DFT results

## rock-salt SnP (Fm-3m)
DFT (PBEsol) results
bulk modulus: 83 GPa

## trigonal Nb4CN3 (P3m1)
r2SCAN meta-GGA results
density of states within about 0.2 eV of the Fermi level: 0.360 states/eV per atom

## tetragonal Mn-Au compound MnAu2 (I4/mmm)
AM05 results
net moment: 1.35 μB per atom
expt.: saturation moment per atom 1.16 μB (in a saturating field, field-induced ferromagnetic state, above 20 kOe)

## WSeTe, sheet, -2.4% biaxial strain in its plane
WC results
ionization potential: 4.69 eV

## rhombohedral ordered GaP0.5As0.5 (R3m), using the In2PAs cell parameters
DFT-LDA results
remark: doubtful
elastic constant C44: 32.34 GPa
Poisson's ratio (Hill average): -0.007
longitudinal speed of sound in a polycrystal: 4.163 km/s
transverse speed of sound in a polycrystal: 2.955 km/s
elastic Debye temperature: 320.8 K

## Ag9In2Bi (P2/m)
MACE-MPA-0 (machine-learned potential) results
remark: doubtful
volume: 19.8 Å³ per atom

## monoclinic scandium aluminum oxide ScAlO3 (C2/m), biaxially strained by +0.75% in the (001) plane
DFT-LDA results
volume: 10.2 Å³ per atom
expt.: unstrained ScAlO3 (Pnma): volume 9.30 Å³/atom (283 K, diffraction)

## C49-TiSi2, biaxially strained by +1.5% in the (001) plane
TPSS results
theoretical band gap: 0.00 eV
expt.: unstrained TiSi2 (C49, Cmcm): band gap 0 eV (metallic, no gap)

## TaNb2VO10 (Pm), at 8 GPa
PET-MAD-S 1.6 (machine-learned potential) results
volume: 12.9 Å³ per atom

## CuAu-type In0.5Ga0.5P
DFT (PBEsol) results
bulk modulus: 75 GPa

## Pb2AlNbO6 (P4/mmm)
DFT (PBE) results
lowest optical phonon at the zone centre (negative if imaginary): -119.3 cm⁻¹

## trigonal AlBN2 (P3m1), +3% (0001) biaxial strain, out-of-plane dimension fixed
DFT-LDA results
theoretical smallest direct gap: 4.263 eV

## YSc3InN5 (Cm)
DFT-LDA results
lattice constant a: 10.60 Å
lattice constant b: 3.229 Å
lattice constant c: 7.900 Å
density: 5.736 g/cm³
mean distance to the nearest neighbour: 2.210 Å
β of the conventional cell: 119.0 °

## monoclinic ordered Si0.5Ge0.5 (P2_1/m), biaxially strained by -1.2% in the (001) plane
DFT (PBE) results
volume: 21.7 Å³ per atom

## 1T-HfS2 (P-3m1), biaxially strained by -3% in the (0001) plane
optB88-vdW results
volume: 21.3 Å³ per atom

## CaCu5-type LaCo5 (P6/mmm), +2% (0001) biaxial strain, out-of-plane dimension fixed
DFT (PBEsol) results
theoretical band gap: 0.00 eV

## trigonal manganese bismuth chloride Mn2BiCl (P3m1), at a pressure of 6 GPa
DFT (PBE) results
remark: doubtful: differences from other cells or methods may come from unequal k-meshes, smearings or other settings
largest spin moment on one atom: 3.630 μB

## Ga3AlO6 (Cm), -0.75% uniaxial strain along [001]
DFT (PBEsol) results
mean electron mass: 0.25 electron masses

## GeBi2Te4, ultrathin sheet, uniaxial Δa/a_0 = -1%, with a the shortest lattice vector
r2SCAN meta-GGA results
theoretical band gap: 0.60 eV

## hexagonal Co-Cu compound Co5Cu (P-62m)
DFT (PBEsol) results
volume: 10.5 Å³ per atom

## RbAgO (I4/mmm), -1.5% biaxial strain in the (100) plane, other dimensions held
DFT (PBEsol) results
remark: doubtful
hole mass (harmonic mean over directions): 3.438 m_e

## orthorhombic ordered Sn0.5Si0.5O2 (Cmmm), biaxially strained by +0.75% in the (010) plane
rigid-ion Morse (force field) results
energy relative to the unstrained cell: 2.393 meV/atom
mean in-plane stress, positive in tension: 4.989 GPa

## orthorhombic RuPtGeSi (Pmn2_1)
AM05 results
remark: doubtful: it includes the strain energy of another functional's geometry
energy of formation: -0.58 eV per atom

## bcc Fe (Im-3m)
r2SCAN meta-GGA results
volume: 11.7 Å³ per atom
expt.: volume 11.73 Å³/atom (diffraction)